Fe6PdPt (space group P4/mmm) was studied in HSE06, where its theoretical band gap E<sub>g</sub> equals 0.00 eV.

Within r²SCAN, SnGaInPt<sub>3</sub>La<sub>3</sub> (space group Pm) is found to have a theoretical band gap E<sub>g</sub> of 0.00 eV.

Within HSE06, Pd<sub>2</sub>Ti<sub>3</sub>Hf (space group P4mm) is found to have a theoretical band gap E<sub>g</sub> of 0.00 eV.

Within HSE06+D3(BJ), an atomically thin sheet of CaPS<sub>3</sub> (space group C2/m) (1 layer thick) is found to have a theoretical band gap E<sub>g</sub> of 3.74 eV.

La<sub>4</sub>NP<sub>2</sub>Bi (space group Cmcm) was studied in SG4, where its theoretical band gap E<sub>g</sub> equals 0.00 eV.

Within HSE06, Ga<sub>2</sub>ZrSc<sub>2</sub> (space group P4/mbm) is found to have a theoretical band gap E<sub>g</sub> of 0.00 eV.

Within PBEsol, the (100) surface plane of Ag<sub>8</sub>AuPt<sub>2</sub> (space group C2/m) (14.0 Å thick film) is found to have a theoretical band gap E<sub>g</sub> of 0.00 eV.

Within LDA, TiAg<sub>2</sub>Cs<sub>2</sub>Te<sub>4</sub> (space group P2) is found to have a theoretical band gap E<sub>g</sub> of 0.88 eV.

The (11-20) surface plane of Al<sub>3</sub>CuNi (space group R3m) (8.3 Å thick film) was studied in HISS, where its theoretical band gap E<sub>g</sub> equals 0.00 eV.

The (100) surface plane of Zn<sub>5</sub>Pd<sub>6</sub>Fe (space group C2/m) (19.6 Å thick film) was studied in PBEsol, where its theoretical band gap E<sub>g</sub> equals 0.00 eV.

Cs5HF4 (space group I4/m) was studied in HSE06, where its theoretical band gap E<sub>g</sub> equals 4.51 eV.

SnPdGd (space group P-62m) was studied in HSE06, where its theoretical band gap E<sub>g</sub> equals 0.00 eV.

Within HSE12, the (110) surface plane of ZnIr<sub>4</sub>Nb<sub>3</sub> (space group P4/mmm) (4.0 Å thick film) is found to have a theoretical band gap E<sub>g</sub> of 0.00 eV.

The (100) surface plane of InBa<sub>2</sub>O<sub>3</sub>Br (space group P4/nmm) (6.4 Å thick film) was studied in N12-SX, where its theoretical band gap E<sub>g</sub> equals 2.46 eV.

The (100) surface plane of Ga<sub>5</sub>P<sub>2</sub>Sb<sub>3</sub> (space group Imm2) (8.3 Å thick film) was studied in HSE06, where its theoretical band gap E<sub>g</sub> equals 1.46 eV. When GaP0.40Sb0.60 (alloy, zinc blende, F-43m) is measured, the band gap is 1.04 eV (film, 300 K, spectroscopic ellipsometry).

GaLa<sub>3</sub>Si (space group P2<sub>1</sub>/m) was studied in MS-PBEl, where its theoretical band gap E<sub>g</sub> equals 0.00 eV.